Simulation summary

Pb2SSe (R-3m) was studied in HSE06, where its theoretical lowest direct band-gap energy E$_{dir}$ equals 0.891 eV. Experiment gives PbS0.5Se0.5 (alloy, Fm-3m) a band gap of 0.33 eV (300 K).

tetrataenite (NiFe) (uniaxial [001] strain of +3%, laterally clamped) was studied in PBEsol, where its lowest optical phonon frequency at Γ (imaginary shown as negative) equals 195.2 cm^-1.

Within PBEsol, CoNb$_{3}$S$_{6}$ (P6$_{3}$22) (+3% isotropic strain within the (0001) plane) is found to have a near-Fermi-level density of states (DOS, window half-width ≈ 0.4 eV) of 0.527 states/eV per atom, an elastic strain energy of 21.99 meV per atom and a mean biaxial stress (tension positive) of 7.217 GPa.

BaSrHfRuO$_{6}$ (F$\bar{4}$3m) was studied in MACE-MPA-0 (machine-learned potential), where its Hill shear modulus equals 80.32 GPa, its isotropic Young's modulus in the Voigt–Reuss–Hill (VRH) scheme equals 207.7 GPa, its elastic tensor component C$_{11}$ equals 296.6 GPa, its elastic tensor component C$_{12}$ equals 102.3 GPa, its elastic tensor component C$_{44}$ equals 70.70 GPa and its VRH Poisson's ratio equals 0.293.

Within PBEsol, HfWSn2O8 (Pmmm) is found to have a near-Fermi-level density of states (DOS, window half-width ≈ 0.4 eV) of 0.282 states/eV per atom.

Within PBE, HfNb$_{2}$Mo$_{3}$N$_{6}$ (P$\bar{6}$m2) (17% unlike-species pairs, P$\bar{6}$m2 ordering) is found to have a near-Fermi-level density of states (DOS, window half-width ≈ 0.4 eV) of 0.472 states/eV per atom.

HfSiO4 (Cmmm) (on the lattice of TiSiO4) was studied in PBEsol (remark: without LO-TO splitting), where its highest phonon wavenumber at q = 0 (without LO–TO splitting) equals 982 cm^-1. In experiments on unstrained HfSiO4 (I41/amd), the highest zone-centre phonon is 1022 cm⁻¹ (powder, Raman spectroscopy).

Ta$_{3}$Nb$_{5}$C$_{8}$ (P3m1) was studied in PET-OMat-S (machine-learned potential), where its elastic tensor component C$_{44}$ equals 49.59 GPa, its VRH Poisson's ratio equals 0.342, its speed of sound (longitudinal, polycrystalline) equals 6.375 km s⁻¹, its S-wave velocity of the polycrystalline material equals 3.128 km s⁻¹ and its elastic Debye temperature θ$_{D}$ equals 460.7 K.

Pd$_{2}$NiSi$_{6}$ (P$\bar{3}$m1) was studied in PET-OMat-S (machine-learned potential) (remark: doubtful: it relaxed to a cell whose proportions differ from the given one's by over 8%), where its lowest optical phonon frequency at Γ (imaginary shown as negative) equals 41.63 cm^-1.

Within GLLB-SC, WMoO$_{6}$ (Amm2) (remark: doubtful) is found to have an electron effective mass m* of 0.59 mₑ.

monoclinic zirconia (uniaxial [001] strain of +2%) was studied in SevenNet-0 (machine-learned potential), where its volume equals 12.4 Å³ per atom. Measurements on unstrained ZrO2 (P21/c) find a volume of 11.72 Å³/atom (diffraction).

potassium tetrabromopalladate(II) (K$_{2}$PdBr$_{4}$) (I4/mmm) was studied in PW91, where its volume equals 32.8 Å³ per atom. Experiment gives K2PdBr4 (P4/mmm) a volume of 33.79 Å³/atom (diffraction).